Ti3Pt (Pm-3n): theory against experiment

### Volume
| source | value | notes |
|---|---|---|
| experiment | 15.91 Å³/atom | diffraction |
| r²SCAN | 15.87 Å³/atom | calculated |
| GGA-PBEsol | 15.43 Å³/atom | calculated |
| vdW-DF-cx | 15.59 Å³/atom | calculated |
| SevenNet-0 (machine-learned potential) | 16.02 Å³/atom | calculated |
| rev-vdW-DF2 | 15.7 Å³/atom | calculated |
| HISS | 15.64 Å³/atom | calculated |
| GGA-PBE | 16.02 Å³/atom | calculated |
| SevenNet-l3i5 (machine-learned potential) | 16.04 Å³/atom | calculated |
| r2SCAN-L | 15.96 Å³/atom | calculated |
| DFT-LDA | 15 Å³/atom | calculated |
| CHGNet 0.3.0 (machine-learned potential) | 16.02 Å³/atom | calculated |
| HSE | 15.72 Å³/atom | calculated |
| MS-B86bl | 15.89 Å³/atom | calculated |
| mBEEF | 15.61 Å³/atom | calculated |

### Band gap
| source | value | notes |
|---|---|---|
| experiment | 0 eV | A15, a metal, no gap |
| TPSS | 0.00 eV | calculated |
| GGA-PBE | 0.00 eV | calculated |
| HSE | 0.00 eV | calculated |
| RPBE | 0.00 eV | calculated |
| r²SCAN | 0.00 eV | calculated |
| revTPSS | 0.00 eV | calculated |
| vdW-DF3-opt1 | 0.00 eV | calculated |
| LAK | 0.00 eV | calculated |
| BLYP | 0.00 eV | calculated |
| rev-vdW-DF2 | 0.00 eV | calculated |
| GGA-PBEsol | 0.00 eV | calculated |
| r2SCAN+rVV10 | 0.00 eV | calculated |
| DFT-LDA | 0.00 eV | calculated |
| PBEsol+SOC | 0.00 eV | calculated |

### Lattice constant a
| source | value | notes |
|---|---|---|
| experiment | 5.032 Å | A15 |
| experiment | 5.033 Å | A15 |
| experiment | 5.03 Å | consensus of five earlier reports |
| GGA-PBE | 5.042 Å | calculated |
| r²SCAN | 5.023 Å | calculated |
| GGA-PBEsol | 4.979 Å | calculated |